Relaxed structures from a DFT study of interstitial O in ZnS (F-43m)

They can include metastable forms and reference structures, such as a clean host or a free molecule. Learned potentials proposed many of the starting structures, and made any amorphous part.

A periodic cell (OS27Zn27), relaxed in r2SCAN with forces of up to 0.45 eV/Å left:
55
Lattice="-8.0852 0 8.0852 0 8.0852 8.0852 -8.0852 8.0852 0" pbc="T T T"
Zn -5.367 2.697 2.689
Zn -2.779 5.329 2.67
Zn -8.061 5.393 2.694
Zn -10.763 8.083 2.694
S -6.712 6.729 4.04
S -9.406 9.416 4.041
S -4.05 4.005 4.062
O -2.426 6.718 4.387
Zn -8.077 2.696 5.388
Zn -10.759 5.387 5.4
Zn -5.386 5.381 5.398
Zn -13.438 8.085 5.391
Zn -8.059 8.08 5.394
Zn -10.74 10.781 5.381
Zn -5.367 10.767 5.415
Zn -2.909 8.178 5.538
S -6.738 4.021 6.748
S -9.403 6.725 6.744
S -12.088 9.431 6.736
S -9.399 12.171 6.697
S -4.138 6.713 6.834
S -6.736 9.432 6.756
Zn -13.425 5.385 8.101
Zn -8.096 5.356 8.106
Zn -2.674 5.402 8.072
Zn -10.743 8.087 8.076
Zn -5.435 8.083 8.142
Zn -2.671 10.728 8.06
Zn -13.46 10.769 8.076
Zn -8.078 10.826 8.061
S -9.445 3.969 9.406
S -12.089 6.752 9.422
S -14.799 9.406 9.416
S -4.035 9.416 9.435
S -9.415 9.465 9.414
S -12.092 12.109 9.409
S -6.71 12.129 9.431
S -9.414 14.812 9.432
S -6.732 6.694 9.456
Zn -7.994 8.204 10.713
Zn -13.452 8.084 10.779
Zn -16.156 10.762 10.758
Zn -10.765 10.795 10.787
Zn -13.419 13.452 10.77
S -9.009 6.46 11.816
S -12.146 9.468 12.11
S -6.692 9.453 12.143
S -14.738 12.052 12.095
S -9.411 12.126 12.129
S -12.102 14.809 12.129
Zn -15.984 13.405 13.485
S -9.419 9.376 14.786
S -12.096 12.107 14.831
S -14.759 14.817 14.843
Zn -16.154 16.155 16.165

A periodic cell (OS64Zn64), relaxed in r2SCAN with forces of up to 0.16 eV/Å left:
129
Lattice="-10.7802 0 10.7802 0 10.7802 10.7802 -10.7802 10.7802 0" pbc="T T T"
Zn -8.083 8.084 0.001
Zn -2.742 5.248 2.56
Zn -2.693 0.003 2.695
Zn -5.388 2.694 2.697
Zn -8.076 5.394 2.701
Zn -10.779 8.087 2.698
S -4.037 4.028 4.043
S -6.725 6.739 4.047
S -9.429 9.431 4.043
S -12.121 12.127 4.043
Zn -8.08 2.697 5.39
Zn -10.779 5.39 5.393
Zn -5.356 5.413 5.392
Zn -13.473 8.085 5.39
Zn -8.082 8.085 5.391
Zn -16.166 10.78 5.39
Zn -10.781 10.778 5.389
Zn -5.469 10.855 5.42
Zn -13.47 13.475 5.388
Zn -8.086 13.475 5.399
Zn -10.7 16.11 5.431
Zn -2.949 8.275 5.579
S -6.725 4.038 6.726
S -9.429 6.735 6.738
S -12.127 9.43 6.741
S -14.816 12.124 6.737
S -9.449 12.136 6.74
S -12.138 14.844 6.737
S -6.773 9.454 6.757
S -4.138 6.75 6.852
Zn -5.388 2.696 8.083
Zn -13.473 5.389 8.088
Zn -8.077 5.38 8.072
Zn -2.706 5.412 8.093
Zn -16.166 8.084 8.088
Zn -10.78 8.082 8.086
Zn -5.467 8.112 8.145
Zn -13.475 10.78 8.088
Zn -8.121 10.793 8.099
Zn -2.704 10.773 8.08
Zn -10.794 13.486 8.085
Zn -5.397 13.48 8.094
Zn -8.079 16.17 8.096
Zn -10.785 18.854 8.093
S -9.418 4.023 9.413
S -12.12 6.73 9.435
S -14.816 9.426 9.437
S -9.45 9.43 9.448
S -4.051 9.437 9.442
S -17.512 12.119 9.425
S -12.127 12.128 9.436
S -6.748 12.128 9.436
S -14.82 14.819 9.434
S -9.436 14.822 9.434
S -12.127 17.517 9.444
S -6.768 6.725 9.458
Zn -2.703 13.419 10.726
Zn -16.167 5.392 10.781
Zn -10.767 5.368 10.759
Zn -5.387 5.391 10.777
Zn -13.466 8.079 10.781
Zn -8.088 8.089 10.783
Zn -2.7 8.089 10.783
Zn -16.169 10.779 10.781
Zn -10.793 10.781 10.795
Zn -5.397 10.784 10.784
Zn -18.86 13.466 10.774
Zn -13.476 13.477 10.78
Zn -8.089 13.478 10.784
Zn -10.778 16.171 10.787
Zn -10.777 21.551 10.775
S -12.105 3.946 12.033
S -14.816 6.732 12.12
S -9.401 6.707 12.102
S -17.507 9.419 12.125
S -6.741 9.431 12.13
S -20.202 12.107 12.115
S -14.819 12.128 12.125
S -9.434 12.127 12.134
S -4.046 12.12 12.126
S -17.505 14.81 12.116
S -12.128 14.822 12.131
S -6.736 14.822 12.129
S -14.824 17.517 12.13
S -9.43 17.516 12.133
S -12.128 20.21 12.129
S -12.135 9.427 12.153
Zn -10.696 8.119 13.422
Zn -16.14 8.09 13.498
Zn -5.391 8.087 13.476
Zn -18.858 10.769 13.468
Zn -13.485 10.789 13.494
Zn -8.075 10.792 13.478
Zn -21.552 13.457 13.459
Zn -16.168 13.473 13.473
Zn -10.778 13.48 13.478
Zn -18.837 16.157 13.464
Zn -13.477 16.171 13.477
S -11.845 6.45 14.541
S -9.416 9.444 14.827
S -14.92 9.549 14.84
S -12.125 12.132 14.827
S -6.73 12.128 14.824
S -17.55 12.154 14.811
S -20.18 14.79 14.8
S -14.825 14.819 14.825
S -9.43 14.824 14.825
S -17.516 17.513 14.823
S -12.126 17.514 14.823
S -14.819 20.21 14.822
O -13.293 6.946 15.053
Zn -10.781 10.785 16.163
Zn -13.477 13.477 16.173
Zn -16.169 16.17 16.173
Zn -18.861 18.864 16.169
S -12.124 9.425 17.514
S -14.83 12.138 17.528
S -9.427 12.118 17.51
S -17.519 14.822 17.521
S -12.126 14.819 17.52
S -20.199 17.519 17.532
S -14.819 17.515 17.519
S -17.511 20.206 17.517
Zn -10.775 13.467 18.856
Zn -18.863 21.557 18.863
S -12.117 12.093 20.181
S -14.824 14.818 20.21
S -17.514 17.514 20.216
S -20.211 20.202 20.206

A periodic cell (OS27Zn27, charge +1, atomic moments summing to 0.7 μB), relaxed in r2SCAN with forces of up to 0.13 eV/Å left:
55
Lattice="-8.0852 0 8.0852 0 8.0852 8.0852 -8.0852 8.0852 0" pbc="T T T"
Zn -2.708 5.4 2.703
S -9.363 9.373 3.944
S -4.062 4.026 4.042
S -6.718 6.714 4.022
Zn -2.507 2.776 5.146
Zn -8.078 2.722 5.417
Zn -5.4 5.397 5.413
Zn -8.04 8.075 5.364
S -11.818 9.127 6.421
S -4.034 6.736 6.724
S -9.467 6.779 6.695
S -6.718 9.412 6.715
S -9.428 12.073 6.715
O -4.893 2.014 6.763
S -6.855 4.168 6.754
Zn -2.7 5.387 8.035
Zn -8.173 5.493 8.1
Zn -5.386 8.08 8.072
Zn -8.052 10.751 8.062
Zn -10.713 8.021 8.21
Zn -5.664 2.944 8.3
S -9.459 4.065 9.428
S -12.146 6.732 9.441
S -6.759 6.763 9.437
S -9.426 9.448 9.44
S -4.024 9.407 9.407
S -12.109 12.123 9.42
S -6.718 12.103 9.396
S -9.385 14.771 9.357
S -14.848 9.41 9.452
Zn -8.083 2.741 10.736
Zn -5.422 5.377 10.721
Zn -2.645 8.049 10.667
Zn -5.363 10.769 10.733
Zn -8.054 13.462 10.747
Zn -13.467 8.104 10.803
Zn -8.094 8.106 10.792
Zn -10.78 10.786 10.799
S -12.065 14.748 12.023
S -9.431 6.731 12.125
S -12.116 9.43 12.128
S -6.735 9.461 12.111
S -14.82 12.124 12.116
S -9.402 12.122 12.101
Zn -5.492 7.894 13.196
Zn -8.084 5.393 13.464
Zn -10.772 8.093 13.47
Zn -13.469 10.783 13.466
Zn -10.753 13.442 13.458
S -9.423 9.429 14.818
S -12.109 12.115 14.802
S -14.771 14.823 14.796
Zn -8.072 8.095 16.123
Zn -13.445 13.45 16.149
Zn -10.775 10.783 16.161

A periodic cell (OS27Zn27), relaxed in r2SCAN with forces of up to 0.38 eV/Å left:
55
Lattice="-8.0852 0 8.0852 0 8.0852 8.0852 -8.0852 8.0852 0" pbc="T T T"
Zn -2.561 0.133 2.689
Zn -5.369 2.694 2.711
Zn -8.065 5.407 2.712
Zn -2.689 5.398 2.716
Zn -5.377 8.088 2.71
S -4.025 4.035 4.068
S -6.722 6.747 4.073
S -9.358 9.506 4.101
Zn -8.057 2.692 5.391
Zn -10.776 5.41 5.371
Zn -5.363 5.406 5.406
Zn -8.083 8.077 5.425
Zn -10.808 10.767 5.438
Zn -5.38 10.683 5.497
Zn -8.263 13.471 5.595
S -6.71 4.04 6.74
S -9.431 6.727 6.758
S -4.01 6.748 6.758
S -12.147 9.386 6.756
S -6.757 9.392 6.815
S -9.523 12.066 6.892
Zn -10.753 2.748 8.056
Zn -8.042 5.411 8.074
Zn -16.129 8.102 8.094
Zn -10.775 8.084 8.108
Zn -5.332 8.126 8.093
Zn -13.462 10.779 8.081
Zn -5.398 13.472 8.093
Zn -8.088 10.746 8.17
Zn -10.8 13.504 8.159
S -9.415 4.081 9.426
S -12.129 6.721 9.448
S -6.7 6.782 9.378
S -3.985 9.481 9.43
S -9.394 14.845 9.447
S -14.798 9.449 9.457
S -9.429 9.384 9.504
S -12.11 12.097 9.464
S -6.726 12.118 9.464
Zn -5.105 5.652 10.592
Zn -8.083 2.735 10.745
Zn -8.032 8.037 10.816
Zn -10.752 10.777 10.828
S -6.713 9.414 12.14
S -9.403 12.13 12.145
O -14.227 13.268 12.104
S -11.937 14.976 12.113
S -9.41 6.708 12.166
S -12.125 9.428 12.16
S -15.058 11.937 12.46
Zn -13.471 16.104 13.445
Zn -10.751 8.094 13.482
S -9.404 9.437 14.833
S -12.133 12.144 14.806
S -14.833 14.803 14.84

A periodic cell (OS27Zn27, charge +1, net moment 1 μB), relaxed in HSE06 with forces of up to 0.14 eV/Å left:
55
Lattice="-8.0852 0 8.0852 0 8.0852 8.0852 -8.0852 8.0852 0" pbc="T T T"
Zn -0.016 0.016 0.006
Zn -5.39 5.414 0.027
Zn -0.204 2.517 2.503
Zn -5.387 2.71 2.691
Zn -8.082 5.399 2.692
Zn -2.723 5.415 2.697
Zn -5.395 8.066 2.705
S -4.037 4.053 4.031
S -6.738 6.73 4.046
S -9.466 9.395 4.058
Zn -5.364 0.098 5.411
Zn -8.085 2.717 5.396
Zn -2.682 2.743 5.378
Zn -10.753 5.407 5.391
Zn -5.382 5.399 5.386
Zn -8.081 8.065 5.388
Zn -2.697 8.092 5.41
Zn -5.194 10.597 5.59
S -6.741 4.066 6.736
S -4.034 6.728 6.746
S -9.438 6.759 6.746
S -9.366 12.181 6.68
S -6.749 9.396 6.774
S -12.101 9.507 6.761
Zn -10.776 2.711 8.079
Zn -5.402 2.745 8.089
Zn -8.086 5.408 8.06
Zn -10.777 8.128 8.084
Zn -5.361 8.089 8.091
Zn -8.069 10.825 8.077
Zn -10.773 13.463 8.083
S -9.45 4.076 9.425
S -12.119 6.766 9.427
S -6.787 6.803 9.393
S -14.802 9.413 9.414
S -9.455 9.508 9.412
S -4.03 9.451 9.428
S -6.725 12.142 9.431
S -9.431 14.814 9.424
S -12.181 12.18 9.484
Zn -5.289 5.693 10.688
Zn -2.694 8.087 10.755
Zn -8.1 8.181 10.75
Zn -10.785 10.835 10.792
S -9.465 6.819 12.069
S -12.096 9.409 12.11
S -6.739 9.458 12.131
S -9.426 12.145 12.138
O -14.8 13.109 12.127
S -14.859 11.561 12.167
S -12.085 14.896 12.186
Zn -8.178 5.713 13.571
S -9.433 9.443 14.824
S -12.12 12.159 14.836
S -14.766 14.904 14.864

A periodic cell (OS27Zn27), relaxed in HSE06 with forces of up to 0.38 eV/Å left:
55
Lattice="-8.0852 0 8.0852 0 8.0852 8.0852 -8.0852 8.0852 0" pbc="T T T"
Zn -2.744 2.727 0.025
Zn -5.412 5.419 0.01
Zn -0.133 0.004 0.133
Zn -2.731 0.044 2.701
Zn -5.409 2.713 2.731
Zn -2.69 5.391 2.723
Zn -5.404 8.072 2.716
Zn -8.103 10.775 2.734
S -4.044 4.038 4.068
S -6.748 6.707 4.06
S -9.448 9.409 4.069
Zn -8.123 2.688 5.445
Zn -10.687 5.286 5.407
Zn -5.4 5.377 5.416
Zn -8.085 8.071 5.404
Zn -2.689 8.069 5.413
Zn -10.776 10.788 5.403
Zn -5.646 0.19 5.665
S -9.428 6.701 6.741
S -6.723 9.411 6.738
S -9.39 12.103 6.722
S -6.748 4.019 6.766
S -4.037 6.71 6.757
S -12.092 9.404 6.758
Zn -8.089 5.381 8.113
Zn -10.769 8.042 8.11
Zn -5.39 8.065 8.093
Zn -13.508 10.706 8.068
Zn -8.079 10.754 8.092
Zn -10.764 13.426 8.059
S -12.07 11.971 9.34
S -6.706 6.692 9.448
S -9.388 9.361 9.439
S -4.084 9.44 9.45
S -6.733 12.106 9.431
S -9.441 4.032 9.459
S -12.13 6.723 9.462
S -14.853 9.413 9.472
S -9.513 14.764 9.512
Zn -13.472 13.269 10.607
Zn -8.032 8.046 10.827
Zn -10.748 10.701 10.774
Zn -8.071 13.444 10.786
S -11.942 14.497 11.894
S -12.119 9.399 12.141
S -14.809 12.102 12.122
S -9.398 12.051 12.108
S -9.417 6.722 12.153
S -6.785 9.486 12.156
O -13.267 14.842 12.73
Zn -13.467 10.772 13.472
Zn -16.103 13.502 13.48
S -12.155 12.147 14.826
S -9.481 9.433 14.879
S -14.978 14.839 15.004

A periodic cell (OS27Zn27, charge -1, net moment 1 μB), relaxed in HSE06:
55
Lattice="-8.0852 0 8.0852 0 8.0852 8.0852 -8.0852 8.0852 0" pbc="T T T"
Zn -0.013 0.023 0.015
Zn -2.685 2.708 0.07
Zn -5.436 5.411 0.075
Zn -2.678 0.091 2.704
Zn -5.416 2.71 2.712
Zn -2.695 5.4 2.714
Zn -5.43 8.04 2.703
S -4.055 4.048 4.059
S -6.785 6.725 4.062
S -9.4 9.463 4.069
Zn -5.434 0.091 5.413
Zn -2.696 2.71 5.406
Zn -5.416 5.401 5.404
Zn -2.68 8.04 5.413
Zn -8.104 8.089 5.453
S -6.789 4.056 6.735
S -9.497 6.703 6.713
S -4.065 6.74 6.749
S -6.715 9.457 6.731
S -9.406 12.127 6.737
S -12.126 9.446 6.757
Zn -5.427 2.707 8.046
Zn -2.674 5.41 8.041
Zn -8.098 5.46 8.102
Zn -10.76 8.09 8.094
Zn -5.435 8.089 8.108
Zn -8.098 10.744 8.101
S -12.123 12.13 9.26
S -14.821 9.436 9.443
S -4.068 9.448 9.447
S -9.458 14.848 9.438
S -9.406 4.056 9.468
S -12.129 6.74 9.454
S -6.695 6.7 9.492
S -9.479 9.458 9.473
S -6.788 12.129 9.466
Zn -8.091 8.088 10.748
Zn -16.145 10.801 10.804
Zn -8.131 13.49 10.788
Zn -10.971 10.858 10.866
Zn -13.278 13.407 10.893
S -9.408 6.725 12.141
S -12.141 9.259 12.144
S -6.796 9.464 12.135
S -9.431 12.138 12.124
O -12.144 12.165 12.142
S -12.14 15.052 12.145
S -14.852 12.135 12.163
Zn -13.313 10.856 13.42
Zn -11.005 13.408 13.393
Zn -8.139 10.804 13.482
Zn -16.151 13.489 13.498
S -9.459 9.436 14.845
S -14.823 14.847 14.85
S -12.157 12.131 15.026

A periodic cell (OS27Zn27, charge -2), relaxed in HSE06 with forces of up to 0.12 eV/Å left:
55
Lattice="-8.0852 0 8.0852 0 8.0852 8.0852 -8.0852 8.0852 0" pbc="T T T"
Zn -0.016 0.021 0.014
Zn -2.702 2.699 0.052
Zn -5.419 5.416 0.053
Zn -2.697 0.061 2.699
Zn -0.051 2.698 2.705
Zn -8.054 5.419 2.695
Zn -2.704 5.409 2.706
Zn -5.416 8.064 2.702
S -4.057 4.047 4.06
S -6.757 6.755 4.072
S -9.436 9.432 4.074
Zn -5.414 0.057 5.417
Zn -8.06 2.703 5.413
Zn -5.41 5.41 5.413
Zn -0.053 5.413 5.42
Zn -2.7 8.064 5.416
Zn -10.788 10.787 5.413
Zn -8.103 8.094 5.483
S -9.499 6.688 6.703
S -6.711 9.474 6.717
S -6.758 4.063 6.763
S -4.068 6.756 6.761
S -12.128 9.432 6.767
S -9.434 12.12 6.764
Zn -5.412 2.7 8.062
Zn -2.692 5.419 8.056
Zn -8.1 5.475 8.105
Zn -10.725 8.09 8.099
Zn -5.481 8.092 8.109
Zn -8.098 10.717 8.103
S -12.131 12.138 9.251
S -9.44 4.059 9.446
S -12.134 6.752 9.445
S -14.838 9.44 9.446
S -4.07 9.435 9.438
S -6.758 12.123 9.438
S -9.439 14.839 9.445
S -6.696 6.682 9.508
S -9.489 9.475 9.493
Zn -8.094 8.091 10.726
Zn -5.412 10.786 10.79
Zn -10.983 10.998 10.985
Zn -13.282 13.293 10.993
S -9.439 6.752 12.135
S -12.139 9.258 12.141
S -6.762 9.431 12.134
O -12.13 12.148 12.136
S -9.25 12.142 12.136
S -12.138 15.032 12.144
S -15.024 12.135 12.152
Zn -13.278 11.005 13.281
Zn -10.992 13.296 13.288
S -9.443 9.442 14.838
S -14.843 14.839 14.843
S -12.15 12.136 15.029

A periodic cell (OS27Zn27, charge +2), relaxed in HSE06 with forces of up to 0.16 eV/Å left:
55
Lattice="-8.0852 0 8.0852 0 8.0852 8.0852 -8.0852 8.0852 0" pbc="T T T"
Zn -5.389 5.409 0.03
Zn -0.211 2.533 2.515
Zn -5.381 2.709 2.688
Zn -8.081 5.404 2.693
Zn -2.727 5.41 2.694
Zn -5.389 8.059 2.698
S -4.043 4.056 4.033
S -6.735 6.738 4.045
S -9.467 9.386 4.068
Zn -5.372 0.104 5.401
Zn -8.088 2.715 5.395
Zn -2.691 2.75 5.374
Zn -10.751 5.405 5.392
Zn -5.384 5.404 5.388
Zn -8.089 8.049 5.393
Zn -2.692 8.095 5.419
Zn -5.193 10.619 5.595
S -6.742 4.064 6.732
S -4.027 6.729 6.741
S -9.362 12.17 6.67
S -9.447 6.755 6.757
S -6.759 9.391 6.769
S -12.112 9.509 6.757
Zn -10.778 2.701 8.088
Zn -5.401 2.762 8.088
Zn -8.085 5.404 8.058
Zn -10.78 8.145 8.084
Zn -5.35 8.081 8.088
Zn -0.022 8.099 8.09
Zn -8.067 10.839 8.081
Zn -10.766 13.479 8.076
S -9.449 4.076 9.423
S -12.115 6.766 9.42
S -6.793 6.803 9.396
S -14.796 9.418 9.422
S -4.031 9.438 9.429
S -9.45 9.51 9.415
S -6.725 12.142 9.437
S -9.43 14.814 9.422
S -12.17 12.182 9.477
Zn -5.295 5.686 10.691
Zn -2.697 8.074 10.75
Zn -8.095 8.192 10.76
Zn -10.781 10.849 10.792
S -9.469 6.814 12.061
S -12.102 9.411 12.105
S -6.736 9.468 12.128
S -9.424 12.148 12.137
O -14.808 13.084 12.123
S -14.855 11.541 12.169
S -12.091 14.886 12.19
Zn -8.17 5.712 13.56
S -9.433 9.445 14.829
S -12.112 12.159 14.843
S -14.758 14.899 14.864

A periodic cell (OS27Zn27, charge +1, net moment 1 μB), relaxed in DD-RSH-CAM:
55
Lattice="-8.0852 0 8.0852 0 8.0852 8.0852 -8.0852 8.0852 0" pbc="T T T"
Zn -5.39 5.411 0.031
Zn -0.207 2.521 2.502
Zn -5.381 2.71 2.689
Zn -8.083 5.4 2.694
Zn -2.725 5.411 2.695
Zn -5.392 8.069 2.699
S -4.042 4.058 4.037
S -6.733 6.735 4.043
S -9.461 9.392 4.061
Zn -5.363 0.103 5.411
Zn -8.087 2.71 5.392
Zn -2.678 2.744 5.373
Zn -10.75 5.411 5.388
Zn -5.387 5.4 5.392
Zn -8.082 8.057 5.391
Zn -2.69 8.091 5.408
Zn -5.193 10.599 5.594
S -6.743 4.056 6.735
S -4.027 6.727 6.742
S -9.362 12.185 6.671
S -9.447 6.761 6.755
S -6.75 9.391 6.773
S -12.103 9.518 6.76
Zn -10.781 2.716 8.084
Zn -5.402 2.747 8.098
Zn -8.08 5.411 8.055
Zn -10.78 8.138 8.086
Zn -5.364 8.078 8.088
Zn -0.016 8.094 8.088
Zn -8.065 10.829 8.071
Zn -10.774 13.454 8.083
S -9.445 4.085 9.418
S -12.115 6.767 9.421
S -6.792 6.807 9.401
S -14.808 9.412 9.412
S -4.033 9.439 9.426
S -9.45 9.517 9.41
S -6.728 12.142 9.437
S -9.435 14.813 9.423
S -12.183 12.183 9.495
Zn -5.307 5.683 10.703
Zn -2.694 8.082 10.759
Zn -8.104 8.188 10.754
Zn -10.789 10.83 10.795
S -9.464 6.812 12.067
S -12.099 9.406 12.115
S -6.734 9.464 12.126
S -9.428 12.144 12.135
O -14.801 13.102 12.129
S -14.856 11.571 12.164
S -12.091 14.895 12.186
Zn -8.16 5.702 13.555
S -9.436 9.446 14.831
S -12.116 12.169 14.834
S -14.76 14.901 14.861

A periodic cell (OS27Zn27), relaxed in DD-RSH-CAM with forces of up to 0.11 eV/Å left:
55
Lattice="-8.0852 0 8.0852 0 8.0852 8.0852 -8.0852 8.0852 0" pbc="T T T"
Zn -5.417 5.421 0.005
Zn -0.15 0.015 0.146
Zn -2.739 0.057 2.713
Zn -5.413 2.723 2.729
Zn -2.689 5.398 2.73
Zn -5.398 8.074 2.716
Zn -8.104 10.781 2.73
S -4.039 4.038 4.068
S -6.743 6.714 4.058
S -9.446 9.422 4.063
Zn -8.115 2.682 5.444
Zn -10.676 5.288 5.402
Zn -5.4 5.374 5.415
Zn -8.095 8.064 5.398
Zn -2.689 8.067 5.416
Zn -10.772 10.792 5.41
Zn -5.383 10.773 5.394
Zn -5.649 0.155 5.645
S -12.093 9.391 6.741
S -6.727 9.396 6.733
S -9.389 12.113 6.727
S -6.741 4.016 6.766
S -9.425 6.699 6.753
S -4.038 6.708 6.755
Zn -8.085 5.373 8.119
Zn -10.769 8.044 8.11
Zn -5.382 8.066 8.094
Zn -13.504 10.691 8.063
Zn -8.073 10.754 8.086
Zn -2.755 10.817 8.105
Zn -10.765 13.429 8.066
S -12.069 11.963 9.331
S -6.701 6.696 9.444
S -9.377 9.362 9.429
S -6.744 12.119 9.435
S -9.455 4.033 9.459
S -12.132 6.722 9.457
S -14.854 9.415 9.476
S -4.084 9.449 9.457
S -9.522 14.766 9.525
Zn -13.469 13.271 10.611
Zn -8.03 8.041 10.822
Zn -10.75 10.691 10.767
Zn -8.077 13.447 10.797
S -11.952 14.504 11.902
S -12.122 9.405 12.148
S -6.779 9.481 12.148
S -9.398 12.035 12.105
S -14.802 12.104 12.12
S -9.41 6.725 12.161
O -13.255 14.816 12.726
Zn -16.089 13.499 13.483
S -12.151 12.165 14.813
S -9.487 9.441 14.877
S -14.991 14.845 15.017

A periodic cell (OS27Zn27, charge -1, net moment 1 μB), relaxed in DD-RSH-CAM with forces of up to 0.11 eV/Å left:
55
Lattice="-8.0852 0 8.0852 0 8.0852 8.0852 -8.0852 8.0852 0" pbc="T T T"
Zn -0.014 0.024 0.015
Zn -2.682 2.709 0.068
Zn -5.44 5.409 0.07
Zn -2.672 0.095 2.699
Zn -5.417 2.711 2.709
Zn -2.698 5.399 2.714
Zn -5.436 8.034 2.699
S -4.054 4.046 4.06
S -6.788 6.723 4.063
S -9.397 9.47 4.068
Zn -5.44 0.095 5.417
Zn -5.414 5.399 5.404
Zn -2.674 8.034 5.416
Zn -8.107 8.087 5.45
Zn -10.78 10.795 5.409
S -6.79 4.058 6.733
S -9.499 6.699 6.711
S -6.715 9.452 6.729
S -9.402 12.128 6.74
S -4.065 6.739 6.752
S -12.128 9.45 6.761
Zn -5.431 2.708 8.05
Zn -2.671 5.409 8.046
Zn -8.097 5.456 8.102
Zn -10.76 8.088 8.092
Zn -5.435 8.087 8.11
Zn -8.098 10.736 8.101
S -12.122 12.128 9.27
S -12.129 6.739 9.449
S -14.822 9.436 9.446
S -4.069 9.451 9.443
S -9.456 14.85 9.439
S -9.406 4.058 9.469
S -6.693 6.697 9.494
S -9.479 9.452 9.475
S -6.793 12.128 9.463
Zn -8.088 8.086 10.751
Zn -16.138 10.81 10.809
Zn -8.136 13.484 10.792
Zn -10.967 10.836 10.859
Zn -13.279 13.419 10.888
S -9.406 6.722 12.14
S -12.14 9.258 12.144
S -6.799 9.471 12.135
S -9.448 12.138 12.121
O -12.143 12.19 12.142
S -12.14 15.065 12.144
S -14.834 12.135 12.167
Zn -13.315 10.835 13.427
Zn -11.004 13.421 13.399
Zn -8.145 10.811 13.478
Zn -16.145 13.482 13.495
S -9.459 9.438 14.842
S -14.825 14.85 14.85
S -12.159 12.129 15.016

A periodic cell (OS27Zn27, charge -2), relaxed in DD-RSH-CAM:
55
Lattice="-8.0852 0 8.0852 0 8.0852 8.0852 -8.0852 8.0852 0" pbc="T T T"
Zn -0.013 0.021 0.014
Zn -2.702 2.698 0.052
Zn -5.421 5.417 0.055
Zn -2.695 0.055 2.698
Zn -0.05 2.698 2.703
Zn -8.058 5.421 2.694
Zn -2.706 5.406 2.707
Zn -5.416 8.064 2.698
S -4.057 4.048 4.063
S -6.756 6.756 4.068
S -9.435 9.433 4.072
Zn -5.418 0.055 5.419
Zn -8.062 2.698 5.414
Zn -5.409 5.41 5.413
Zn -0.051 5.416 5.421
Zn -2.697 8.066 5.417
Zn -10.787 10.786 5.415
Zn -8.103 8.092 5.48
S -9.506 6.683 6.697
S -6.705 9.483 6.708
S -6.758 4.06 6.761
S -4.063 6.756 6.759
S -12.129 9.432 6.765
S -9.435 12.125 6.764
Zn -5.414 2.697 8.064
Zn -2.69 5.419 8.06
Zn -8.098 5.474 8.104
Zn -10.723 8.092 8.1
Zn -5.476 8.091 8.105
Zn -8.098 10.719 8.1
S -12.132 12.137 9.252
S -9.441 4.061 9.443
S -12.132 6.753 9.442
S -14.839 9.442 9.448
S -4.068 9.432 9.44
S -6.762 12.125 9.44
S -9.439 14.841 9.443
S -6.687 6.681 9.514
S -9.49 9.484 9.497
Zn -8.095 8.089 10.728
Zn -5.41 10.788 10.789
Zn -11.001 11.009 11.003
Zn -13.271 13.279 11.008
S -9.442 6.751 12.136
S -12.14 9.255 12.14
S -6.76 9.434 12.131
O -12.135 12.145 12.139
S -9.25 12.139 12.134
S -12.14 15.032 12.145
S -15.026 12.137 12.151
Zn -13.269 11.015 13.273
Zn -11.005 13.28 13.274
S -9.445 9.444 14.841
S -14.841 14.838 14.844
S -12.147 12.142 15.031

A periodic cell (OS27Zn27, charge +2), relaxed in DD-RSH-CAM with forces of up to 0.19 eV/Å left:
55
Lattice="-8.0852 0 8.0852 0 8.0852 8.0852 -8.0852 8.0852 0" pbc="T T T"
Zn -0.019 0.015 0.006
Zn -5.391 5.417 0.035
Zn -0.247 2.507 2.49
Zn -5.381 2.714 2.689
Zn -8.081 5.4 2.693
Zn -2.731 5.417 2.695
Zn -5.388 8.049 2.698
S -4.043 4.064 4.031
S -6.734 6.733 4.044
S -9.468 9.387 4.083
Zn -5.369 0.117 5.404
Zn -8.085 2.72 5.393
Zn -2.695 2.757 5.376
Zn -10.747 5.412 5.391
Zn -5.385 5.399 5.389
Zn -8.092 8.035 5.394
Zn -2.688 8.094 5.418
Zn -5.158 10.594 5.627
S -6.745 4.07 6.733
S -4.024 6.724 6.741
S -9.351 12.172 6.656
S -9.456 6.758 6.766
S -6.773 9.399 6.762
S -12.111 9.516 6.759
Zn -10.778 2.71 8.09
Zn -5.399 2.769 8.085
Zn -8.083 5.41 8.055
Zn -5.353 8.078 8.085
Zn -10.781 8.151 8.085
Zn -8.07 10.847 8.085
Zn -10.764 13.46 8.074
S -9.451 4.092 9.42
S -12.108 6.77 9.414
S -6.796 6.808 9.401
S -14.783 9.429 9.428
S -4.035 9.438 9.43
S -9.451 9.518 9.413
S -6.722 12.149 9.437
S -9.431 14.809 9.418
S -12.18 12.184 9.488
Zn -5.302 5.687 10.696
Zn -2.699 8.07 10.751
Zn -8.098 8.205 10.757
Zn -10.777 10.855 10.789
S -9.463 6.819 12.058
S -12.102 9.415 12.092
S -6.735 9.476 12.127
S -9.424 12.154 12.139
O -14.813 13.008 12.124
S -14.846 11.491 12.162
S -12.098 14.889 12.192
Zn -8.165 5.714 13.556
S -9.43 9.451 14.828
S -12.106 12.175 14.85
S -14.756 14.905 14.859
